According to PET-OMat-S (machine-learned potential), CdGePBi (I212121) has a lowest optical phonon at the zone centre (negative if imaginary) of 32.25 cm⁻¹.

At the HSE06 level, SSe₄Y₅ (I4/mmm) (on the lattice of La5Se4S) shows a computed band gap of 0.0 eV.

According to LDA, Cu2Sn3ZnO6 (P4mm) (remark: doubtful: it includes the strain energy of another functional's geometry) has a formation energy of -1.3 eV per atom.

According to LDA, Ge₂Se₂SnTe₂ (C2/m) (remark: doubtful: it includes the strain energy of another functional's geometry) has a formation energy of 0.0 eV per atom.

At the r2SCAN+D3(BJ) level, C₁₂H₁₀Cl₂ZnN₂O₄ (P1̄) shows a volume of 10 Å³ per atom.

According to r²SCAN, C₃Hf₄N₂Nb (R3̄m) has a density of states within about 0.2 eV of the Fermi level of 0.209 states/eV per atom.

At the HSE06 level, Al4B2N4AsP (Cm) (on the lattice of Ga4B2N4AsP) shows a computed band gap of 1.5 eV.

According to r²SCAN, AgNiI4 (C2) (+1.5% shear strain between [010] and [100]) has a net magnetic moment of 0.0 μB per atom.

At the HSE06 level, CoNi₃Sn₂ (P3̄m1) (-1.2% biaxial strain in the (0001) plane) shows a density of states within about 0.2 eV of the Fermi level of 0.432 states/eV per atom, an energy relative to the unstrained cell of 5.034 meV/atom and a mean in-plane stress, positive in tension of -5.192 GPa.

At the PBEsol level, Al₇Co₃Ni₂Pt₂ (P2/m) (+1.5% shear strain between [010] and [100]) shows a mean distance to the nearest neighbour of 2.469 Å, a shortest distance from Pt to its first shell of neighbours of 2.584 Å and a longest distance from Pt to its first shell of neighbours of 2.940 Å.

At the r²SCAN level, NiAg2Cu4 (R3m) (remark: doubtful) shows a largest spin moment on one atom of 0.452 μB.

At the LDA level, AlInPSb (P4̄m2) (remark: doubtful: it includes the strain energy of another functional's geometry) shows a formation energy of -0.2 eV per atom.

At the MACE-MPA-0 (machine-learned potential) level, Pt6Mn5Cu (C2/m) (remark: not the ground state) shows a bulk modulus of 161 GPa.

At the PBEsol level, KAuS2 (Cmcm) shows a volume of 31 Å³ per atom.

According to rVV10, C₁₀H₆N₄O₄ (Fmmm) (at 1 GPa) (remark: without LO-TO splitting) has a highest zone-center phonon frequency of 3133 cm⁻¹.

According to PBEsol, HfLuNO₂ (Imma) has an onset of strong absorption (10 per μm) of 2.962 eV, a reflectance at 589 nm of 22.96 %, a refractive index at 589 nm of 2.835, an extinction coefficient at 589 nm of 0.109, a refractive index at 193 nm of 2.302 and an extinction coefficient at 193 nm of 1.336.

According to r²SCAN, Li4Sc2Al2Se3S5 (P1) (remark: doubtful) has a mean electron effective mass of 1.12 electron masses.

At the LDA (VWN) level, V5Ta (P-62m) shows a density of states within about 0.2 eV of the Fermi level of 1.639 states/eV per atom.

According to PBEsol, B₂GaO₆Y (R3̄) has a formation energy of -2.7 eV per atom.

According to PBEsol, AsBZr₂ (Cmcm) has a volume of 16 Å³ per atom.

According to PBEsol, Fe3Pt (Immm) has a density of states within about 0.2 eV of the Fermi level of 0.787 states/eV per atom, a mean Fermi velocity of 3.361 10⁵ m/s, a spin polarisation near the Fermi level of -50.61 %, a largest spin moment on one atom of 2.683 μB and an orbital moment of the most magnetic element of 0.052 μB. In the lab, Fe3Pt (Pm-3m) shows an ordered moment of 2.7 μB (for Fe).

At the mBJ level, Ge₂Mg₂O₈Sn (C2/m) (remark: doubtful) shows a hole mass (harmonic mean over directions) of 3.735 m_e.

At the LDA level, FeSi (P63/mmc) (started as NiAs type) (remark: doubtful) shows a largest spin moment on one atom of 0.000 μB and an energy relative to the P213 structure of 183.2 meV/atom.

At the LDA level, AsHInRb (P6₃mc) (remark: doubtful: it includes the strain energy of another functional's geometry) shows a formation energy of -0.4 eV per atom.